When triclinic F12 Mn1 Sb2 (P-1) is calculated with r2SCAN+rVV10, the lattice parameter a is 4.957 Å, the b is 5.469 Å, the cell parameter along the c axis is 8.496 Å, the crystallographic density Dx is 4.457 g/cc and the mean nearest-neighbour (NN) spacing is 1.912 Å. Experimentally, F12 Mn1 Sb2 (P-1) has a = 5.173, b = 5.549, c = 8.882 Å (single crystal, single-crystal X-ray diffraction, on the paper's own axes).
When monoclinic N2 O1 Si1 Ti1 (Cc) is calculated with MACE-MPA-0+D3(BJ) (machine-learned potential) (remark: doubtful: it relaxed to a cell whose proportions differ from the given one's by over 8%; without LO-TO splitting), the highest optical phonon frequency at Γ is 929 1/cm.
We ran GGA-PBEsol on trigonal Au1 Pt2 (P-3m1) (remark: without LO-TO splitting) and found that its highest optical phonon frequency at Γ is 164 1/cm.
We ran PET-OMat-S (machine-learned potential) on tetragonal Co1 Ni1 Ru1 (I4mm) and found that its formation energy is 0.14 eV atom⁻¹.
When a free-standing 2D crystal of Se8 Sn1 Ti3 (+2% in-plane biaxial strain) is calculated with GGA-PBEsol, the calculated energy band gap is 0.00 eV.
When stannite-type Ag2FeSnS4 is calculated with GGA-PBEsol, the largest on-site spin moment is 3.018 Bohr magnetons.
We ran GGA-PBEsol on cubic ordered Ge0.5Sn0.5TiO3 (Fm-3m) and found that its atomic volume is 11.6 Å3/atom.
We ran RPBE on alpha-nickel sulphide (P6_3/mmc) (ε_biax = +1% in the (0001) plane) and found that its density of states within about 0.2 eV of the Fermi energy is 0.724 states/eV per atom, its mean magnitude of the group velocity on the Fermi surface is 3.342 10⁵ m/s, its E_strained − E_unstrained is 2.257 meV/atom and its mean in-plane stress (negative in compression) is 2.447 GPa.
When In2AlP2As (P3m1) (+3% biaxial strain in the (0001) plane) is calculated with GFN1-xTB (tight binding), the atomic volume is 25.3 Å3/atom.
When cubic Al1 Ta4 Te8 (F-43m) is calculated with SevenNet-l3i5 (machine-learned potential), the formation energy is -0.37 eV atom⁻¹.
When cubic lithium iodide (Fm-3m) is calculated with r²SCAN, the bulk modulus B0 is 21 GPa. Measurements on it find a bulk modulus of 17.08 GPa (rock salt, single crystal, 295 K, isothermal, converted from adiabatic, ultrasonic pulse).
When BeCd4Zn3Te8 (Pm) (+2% biaxial strain in the (100) plane) is calculated with PET-MAD-S 1.6 (machine-learned potential), the E_strained − E_unstrained is 5.509 meV/atom and the mean in-plane stress (negative in compression) is 1.413 GPa.